Formula & Symmetry & Theory & Result & experiment \\
\hline
monoclinic As$_4$CaMgZn$_4$ & P2/m & hybrid DFT (HSE06) & calculated band gap 0.8 eV & - \\
diamond cubic Si & Fd-3m & BLYP & volume 22 Å³/atom & volume 20.02 Å³/atom (298 K, diffraction) \\